DFT results

TaBiBa2O6 (space group Amm2), Amm2 starting geometry by MACE-MPA-0+D3(BJ) (machine-learned potential) (remark: without LO-TO splitting) -> highest optical phonon frequency at Γ 753 1/cm
Hg2STe (space group P-4m2) by PET-OMat-S (machine-learned potential) (remark: without LO-TO splitting) -> highest optical phonon frequency at Γ 194 1/cm
NiPS3 (space group C2/m), (001)-plane biaxial strain: +3% by vdW-DF-cx -> net magnetization 0.00 μ_B/atom
CdMgSe2 (space group R3m), at a pressure of 4.5 GPa by PBEsol -> m_e* 0.13 m0
cubic Laves phase Fe2Y, (111)-plane biaxial strain: -1.5% by CHGNet 0.3.0 (machine-learned potential) -> V/N 15.9 Å³ per atom
MoAl6O12 (space group R-3) by PBEsol -> ρ 4.339 g cm⁻³, ⟨d_NN⟩ 1.866 Å, lattice constant a 8.604 Å, c-axis lattice parameter 8.054 Å, mean distance d_avg of the 6 nearest atoms from the Mo site 1.902 Å
GaAuRb2H6 (space group Fm-3m) by PBEsol -> N(E) within ~0.2 eV of E_F 0.143 states/eV per atom
Ga3In9Se6TeS5 (space group P31m) by PBE+D3(BJ) -> computed band gap 0.58 eV
MoSSe (space group P63mc), (0001)-plane biaxial strain: +2.25% by GW (G0W0@PBE) -> computed band gap 0.95 eV [measured: MoSSe (P3m1): optical gap 1.78 eV (film, 1 layer, 0 K, photoluminescence of the neutral exciton)]
Zn3Mg2O5 (space group Imm2) by MACE-MPA-0 (machine-learned potential) -> lowest optical phonon frequency at Γ (imaginary shown as negative) 83.37 1/cm
ZnEuLi12 (space group Fm-3c) by PBE+U -> V/N 22.0 Å³ per atom
Sn2CSi (space group P3m1) by PET-MAD-S 1.6 (machine-learned potential) -> V/N 21.3 Å³ per atom
Mg3ZnS4 (space group Pm-3m), -2.25% biaxial strain in the (001) plane by RPBE (remark: without LO-TO splitting) -> highest optical phonon frequency at Γ 329 1/cm
Ti4TaC5 (space group R-3m) by PBE -> ρ 6.896 g cm⁻³, ⟨d_NN⟩ 2.176 Å, lattice constant a 3.093 Å, c-axis lattice parameter 37.72 Å, mean distance d_avg of the 6 nearest atoms from the Ta site 2.205 Å
GaAgSeS (space group I212121) by LDA -> V/N 22.0 Å³ per atom
MgCuSe2 (space group R3m) by r²SCAN -> V/N 23.2 Å³ per atom
Sc3P2 (space group P4/m), -1% biaxial strain in the (001) plane by SevenNet-l3i5 (machine-learned potential) -> E_strain 2.029 meV/atom, average of the two in-plane principal stresses (tension taken as positive) -1.726 GPa
gamma-Ge3N4 (space group Fd-3m) by PBEsol -> lattice constant a 8.231 Å, ρ 6.524 g cm⁻³, ⟨d_NN⟩ 1.925 Å, minimum first-shell distance around N 1.898 Å, distance from nitrogen to the furthest atom in its first coordination sphere 1.993 Å [measured: a = 8.213 Å (γ, spinel), density 6.57 g/cm³ (γ, spinel)]
Pb7SiC8 (space group P3m1) by optB88-vdW -> N(E) within ~0.4 eV of E_F 0.215 states/eV per atom
TaScP2 (space group P-6m2), P-6m2 chemical order, 5% hetero-pairs by PET-MAD-S 1.6 (machine-learned potential) -> shear modulus (VRH average) 79.33 GPa, Hill-averaged Young's modulus 197.7 GPa, elastic stiffness constant C11 209.7 GPa, elastic stiffness constant C12 81.41 GPa, elastic stiffness constant C13 89.35 GPa, elastic stiffness constant C33 232.2 GPa
β-PbF2, (111)-plane biaxial strain: +1.5% by LDA -> E_strain 2.340 meV/atom, average of the two in-plane principal stresses (tension taken as positive) 1.535 GPa
Sn2CuAu5 (space group Pmm2) by LDA -> N(E) within ~0.2 eV of E_F 0.297 states/eV per atom
InP, (001)-plane biaxial strain: -3% by GFN1-xTB (tight binding) -> E_strain 12.18 meV/atom, average of the two in-plane principal stresses (tension taken as positive) -2.474 GPa
cubic FeBaO3, nonmagnetic calculation by r²SCAN -> V/N 11.6 Å³ per atom [measured: FeBaO3 (R3m): volume 13.08 Å³/atom (293 K, diffraction)]